DFT results

Formula, Symmetry, Method, Calculated VBM–CBM gap [eV], measured
Ba2HgTeO6, C2/m, HSE06, 2.08, -
CdIn2Se4, I-42m, GW (G0W0 from r²SCAN), 1.93, CdIn2Se4 (P-42m): band gap 1.55 eV (photocurrent spectral response in a photoelectrochemical cell)
BaGa3Cr9O19, P63mc, HSE06, 3.68, -
BiHfNbO6, P42nm, HSE06, 3.47, -
VFe4Sn, F-43m, r2SCAN, 0.00, -
CaLaAgTeSe2, Cmcm, r²SCAN+rVV10, 1.45, -
Cs3VO(CO3)(O2)2, Cm, GW (G0W0 from r²SCAN), 5.45, -
Rh2Al5, P63/mmc, r2SCAN, 0.00, -